[r2SCAN+U] calcium nickel oxide (Ca4NiO5) in R-3m: calculated Eg^dir = 4.06 eV
[r2SCAN meta-GGA] MnAl2Sn intermetallic in P4/nmm: magnetization M = 0.00 μB/atom
[r2SCAN meta-GGA] Mn2CoGe in I-4m2, (112) surface: WF = 4.39 eV
[HSE06 hybrid DFT] potassium calcium cadmium antimonide (K2CaCdSb2) in Pmc21: calculated Eg = 1.02 eV
[r2SCAN meta-GGA] silver scandium ruthenium oxide (Ag2ScRuO5) in P-1: ΔEf = -1.50 eV atom⁻¹
[r2SCAN meta-GGA] cobalt nickel germanide (CoNi2Ge2) in C2/c: calculated Eg = 0.00 eV
[r2SCAN meta-GGA] Ca2SiO4 in P4/mmm: magnetization M = 0.00 μB/atom
[optB86b-vdW] cobalt hafnium selenide (CoHf2Se6) in P-3m1: magnetization M = 0.00 μB/atom
[LAK] strontium magnesium zinc phosphide (Sr2Mg3ZnP4) in P-3m1: calculated Eg = 1.78 eV
[r2SCAN+rVV10] rubidium actinium telluride (RbAcTe2) in Fm-3m: shear elastic modulus = 22 GPa, E-modulus = 57 GPa
[the RPA on the volume (on r2SCAN's orbitals)] rubidium thallium iodide (Rb3TlI4) in R-3m: volume in the random-phase approximation = 47.07 Å³/atom
[r2SCAN meta-GGA] iridium boride (Ir4B) in Cmcm: ΔEf = 0.07 eV atom⁻¹
[r2SCAN+rVV10] ScPtGe3As9 in Pm: average volume per atom = 22.6 Å³/atom
[r2SCAN meta-GGA] TiCu3Si3 in P-1: calculated density = 5.93 g/cc, energy above the convex hull of competing phases = 29 meV atom⁻¹, atomisation energy per atom = 4.59 eV atom⁻¹, total density of states (TDOS) at EF = 0.27 per eV per atom
[HSE06 hybrid DFT] lithium thallium sulfide (LiTlS2) in P-3m1: calculated Eg = 1.53 eV
[r2SCAN meta-GGA] chromium platinum silicide (CrPt3Si2) in P-62m: average volume per atom = 14.6 Å³/atom
[r2SCAN meta-GGA] tantalum silver silicide (Ta3AgSi) in Cm: calculated Eg = 0.00 eV
[r2SCAN meta-GGA] Al7C in P3: energy above the convex hull of competing phases = 57 meV atom⁻¹
[r2SCAN meta-GGA] Ti3Nb2Mn6Zn intermetallic in P-1: magnetization M = 0.00 μB/atom
[r2SCAN+rVV10] Al4As2Se3 in Imm2: calculated density = 3.81 g/cc, energy above the convex hull of competing phases = 9 meV atom⁻¹, atomisation energy per atom = 4.06 eV atom⁻¹
[r2SCAN meta-GGA] MnGeO3 in R3c: average volume per atom = 9.8 Å³/atom [experiment: MnGeO3 (Pbca): volume 12.20 Å³/atom (diffraction)]
[r2SCAN+rVV10] copper nickel tungsten sulfide (Cu6Ni3W4S20) in C2: ΔEf = -0.44 eV atom⁻¹
[r2SCAN meta-GGA] CoNi5Al2 intermetallic in Amm2: ΔEf = -0.35 eV atom⁻¹
[r2SCAN meta-GGA] Fe7Co2Be3 in Immm: highest magnetic moment on any atom = 2.72 μ_B, saturation magnetic polarisation Js = 1.86 T, Fermi-level spin polarization magnitude = 36 %, energy by which FM order is favored over the best competing order = 80 meV per magnetic atom
[r2SCAN+rVV10] Ir3Pt2P2 in Pmmn: ΔEf = -0.40 eV atom⁻¹
[r2SCAN meta-GGA] NbSi4N7 in F-43m: calculated Eg = 1.57 eV
[r2SCAN+U] potassium silver nickel fluoride (KAgNiF6) in F-43m, (100) face (remark: may be polar): surface energy σ = 0.46 J m⁻²
[r2SCAN meta-GGA] SrZr2N2S2 in Amm2: calculated Eg^dir = 2.14 eV
[r2SCAN meta-GGA] Co2RhGa4 intermetallic in I4/mmm, (112) face: surface energy σ = 1.41 J m⁻²
[r2SCAN meta-GGA] Hg6Ti2VS6 in R-3: ΔEf = -0.80 eV atom⁻¹
[r2SCAN+U] nickel iron oxide (NiFe2O4) in C2/m: average volume per atom = 10.5 Å³/atom
[r2SCAN meta-GGA] FeCo intermetallic in R-3m: calculated density = 8.24 g/cc, energy above the convex hull of competing phases = 229 meV atom⁻¹, atomisation energy per atom = 4.69 eV atom⁻¹, total density of states (TDOS) at EF = 0.58 per eV per atom [experiment: FeCo (phase not stated): density 8031 kg/m³, or 8.031 g/cm³]